Simulation summary

Experimentally, Bi2MoO6 (Pca21) has a volume of 13.64 Å³/atom (diffraction). According to PET-OMat-S (machine-learned potential), Bi2MoO6 (space group Aea2) has an atomic volume of 14.6 Å³ per atom. In experiments on C26H12F2N2O4 (P21/c), the volume is 10.64 Å³/atom (295 K, diffraction). At the SevenNet-0+D3(BJ) (machine-learned potential) level, monoclinic C₂₆H₁₂F₂N₂O₄ (space group P2₁/c, No. 14) (remark: doubtful: it relaxed to a cell whose proportions differ from the given one's by over 8%) shows an atomic volume of 10.2 Å³ per atom. According to DFT (r2SCAN), orthorhombic BaNiGe₂ (space group Cmcm, No. 63) has an atomic volume of 21.8 Å³ per atom. According to SevenNet-l3i5 (machine-learned potential), TaPt2Pd (space group Pmmn) (-0.8% biaxial strain in the (001) plane) has an atomic volume of 15.8 Å³ per atom. According to DFT (PBEsol), rhombohedral SrCa₃Hf₄Sb₈ (space group R3̄m, No. 166) (pressure: 6 GPa) has an atomic volume of 25.2 Å³ per atom. According to PET-OMat-S (machine-learned potential), tetragonal TaAlN (space group P4/nmm, No. 129) has an atomic volume of 13.4 Å³ per atom. According to PET-OMat-S (machine-learned potential), tetragonal Ca₃Ga (space group P4/mmm, No. 123) has an atomic volume of 33.3 Å³ per atom. In experiments on C40H24S2 (P-1) at ambient pressure, the volume is 10.57 Å³/atom (200 K, diffraction). According to rVV10, triclinic C₄₀H₂₄S₂ (space group P1̄, No. 2) (pressure: 1 GPa) has an atomic volume of 9.5 Å³ per atom. According to DFT (r2SCAN), rhombohedral Cd₂Sn₂ZnSe₅ (space group R3m, No. 160) (pressure: 4.5 GPa) has an atomic volume of 22.3 Å³ per atom. At the MACE-MPA-0 (machine-learned potential) level, La2Cu2S5 (space group P42/m) shows an atomic volume of 22.3 Å³ per atom. Experimentally, TaPbSe2 (P-6m2) has a volume of 23.96 Å³/atom (diffraction). According to DFT (r2SCAN), hexagonal TaPbSe₂ (space group P6₃/mmc, No. 194) has an atomic volume of 24.5 Å³ per atom. At the MACE-MPA-0 (machine-learned potential) level, cubic TaRuFeAl (space group F4̄3m, No. 216) shows an atomic volume of 14.0 Å³ per atom. At the DFT (PBEsol) level, cubic FeIrMnGa (space group F4̄3m, No. 216) shows an atomic volume of 12.9 Å³ per atom. According to Stillinger-Weber (force field), orthorhombic CdZn₃SeTe₃ (space group Amm2, No. 38) has an atomic volume of 28.1 Å³ per atom. According to rSCAN, tetragonal NiPt₃ (space group P4/mmm, No. 123) (remark: not the ground state; doubtful) has an atomic volume of 14.3 Å³ per atom. At the DFT (PBEsol) level, rhombohedral Ga₂PAs (space group R3̄m, No. 166) shows an atomic volume of 21.6 Å³ per atom. At the EAM (force field) level, rhombohedral Ti₂CoCuAl₄ (space group R3̄m, No. 166) shows an atomic volume of 16.1 Å³ per atom. At the DFT (r2SCAN) level, trigonal Ga₅AlN₃As₃ (space group P3m1, No. 156) (+2.4% (0001) biaxial strain) shows an atomic volume of 17.1 Å³ per atom. According to MS1, WC-type ZrSe has an atomic volume of 20.0 Å³ per atom. According to MACE-MPA-0+D3(BJ) (machine-learned potential), CaZrTi2O7 (space group C2) has an atomic volume of 14.3 Å³ per atom. At the MACE-MPA-0 (machine-learned potential) level, tetragonal KGaGeO₄ (space group I4̄, No. 82) (I4̄ site ordering, fraction of unlike pairs = 33%) shows an atomic volume of 17.2 Å³ per atom. When unstrained Pu2O3 (P-3m1) is measured, the volume is 15.21 Å³/atom (diffraction). According to DFT (r2SCAN), Pu2O3 (space group P-3m1) (+2.4% uniaxial strain along [11-20]) has an atomic volume of 14.7 Å³ per atom. According to DFT (PBEsol), rhombohedral MgHgSn₂O₆ (space group R3, No. 146) has an atomic volume of 12.3 Å³ per atom. According to DFT (r2SCAN), triclinic AgMnO₂ (space group P1̄, No. 2) has an atomic volume of 12.5 Å³ per atom. At the PBEsol+D3 level, tetragonal potassium carbodiimide (K₂CN₂) (space group I4/mmm, No. 139) shows an atomic volume of 23.1 Å³ per atom. According to DFT (r2SCAN), tetragonal Ag₃InAl₂Se₆ (space group I4̄2d, No. 122) has an atomic volume of 25.7 Å³ per atom. In the lab, C6H15N3O7 (P21) at ambient pressure shows a volume of 8.63 Å³/atom (98 K, diffraction). At the r²SCAN+D3(BJ) level, monoclinic C₆H₁₅N₃O₇ (space group P2₁, No. 4) (pressure: 1.5 GPa) shows an atomic volume of 7.8 Å³ per atom. At the DFT (r2SCAN) level, MgCd3Te4 (space group Amm2) shows an atomic volume of 34.9 Å³ per atom. Measurements on unstrained C6H14N2 (P21/c) find a volume of 8.18 Å³/atom (220 K, diffraction). According to r²SCAN+D3(BJ), C6H14N2 (space group P21/c) (+1.5% biaxial strain in the (001) plane) has an atomic volume of 7.7 Å³ per atom. According to MACE-MPA-0 (machine-learned potential), Mg3HfTi2Ag6 (space group Cmmm) (-2% uniaxial strain along [100]) (remark: doubtful: it relaxed to a cell whose proportions differ from the given one's by over 8%) has an atomic volume of 18.2 Å³ per atom. In the lab, MgMoN2 (P63/mmc) shows a volume of 9.68 Å³/atom (298 K, diffraction). According to DFT (PBEsol), rocksaline MgMoN₂ has an atomic volume of 9.5 Å³ per atom. At the r²SCAN+D3(BJ) level, trigonal MoW₃S₃Se₅ (space group P3m1, No. 156) shows an atomic volume of 19.5 Å³ per atom.